Computed values

We ran SevenNet-l3i5 (machine-learned potential) on cubic CsO4Cl (F-43m) and found that its mean atomic volume is 22.0 Å³ per atom. Experimentally, it has a volume of 21.01 Å³/atom (diffraction). We ran DFT (PBEsol) on Al4NPAs2 (P-42m) and found that its density of electronic states g(E) within roughly 0.2 eV on either side of the Fermi level is 0.039 states/eV per atom.